Simulation summary

crystal  symmetry  system  theory  remark  atomic volume [Å³ per atom]  measured
SrAgAl3Ga3  P4mm  -0.5% biaxial strain in the (100) plane  hybrid DFT (HSE06)  -  20.5  -
SnTa4C2As  P-6m2, No. 187  +2.4% biaxial strain in the (0001) plane  DFT (LDA)  -  14.7  -
Sc4CdCu2Zn  R-3m  -  r²SCAN+D3(BJ)-ATM  -  18.3  -
NbSe2  P63/mmc  -  rev-vdW-DF2  -  21.5  NbSe2 (P-6m2): volume = 21.56 Å³/atom (diffraction)
InSe  I4/mmm, No. 139  -  DFT-PBEsol  -  24.3  -
PdZr2Si2  Immm, No. 71  +2% uniaxial strain along [010]  MS1  -  17.1  -
AlCo5  P-62m, No. 189  at 4 GPa  DFT-PBEsol  -  10.5  -
BAlPSb  P-4m2  -  DFT (r2SCAN)  -  19.4  -
β-NiMn  -  -  MEAM (force field)  -  11.7  volume = 13.23 Å³/atom (diffraction)
C6F8O4  P-1, No. 2  at 3 GPa  HSE06+D3(BJ)  -  10.6  -
CuAu-ordered InCuS2  P-4m2, No. 115  -0.8% biaxial strain in the (001) plane  hybrid DFT (HSE06)  -  21.3  unstrained InCuS2 (I-42d): volume = 21.04 Å³/atom (diffraction)
Sn2Ni3Co3  R3m, No. 160  -  DFT-PBEsol  -  12.5  -
AuMgSb  F-43m, No. 216  -2% biaxial strain in the (001) plane  DFT (r2SCAN)  -  22.3  -
TiVNiSi3  Amm2  -  DFT (r2SCAN)  -  12.8  -
HgSr2PAs  Cmc21, No. 36  -  BLYP  -  29.9  -
CoPt2W  Cmcm, No. 63  at 4 GPa  r²SCAN+rVV10  doubtful  13.9  -
HfTa3V4  Cmmm  -  MACE-MPA-0 (machine-learned potential)  -  16.3  -
AgRuNi2C  P4/mmm  -  DFT (r2SCAN)  -  11.8  -
ZnSiPBi  Cc, No. 9  -  DFT (r2SCAN)  -  23.9  -
AuS  P21/c, No. 14  -  DFT (LDA)  doubtful: it relaxed to a cell whose proportions differ from the given one's by over 8%  18.5  -
CoBa2B2O6  R-3m, No. 166  -  DFT-PBEsol  -  12.1  -
Cu4Ge2TeSSe4  Cm, No. 8  -  DFT-PBEsol  -  21.5  -
C16H4Cl4N4  P-1, No. 2  +1% biaxial strain in the (001) plane  rVV10  -  12.4  unstrained C16H4Cl4N4 (P-1): volume = 12.89 Å³/atom (296 K, diffraction)
Ag4CaBa3Se2Te2F4  I4mm, No. 107  +1.6% biaxial strain in the (001) plane  SevenNet-l3i5 (machine-learned potential)  -  23.8  -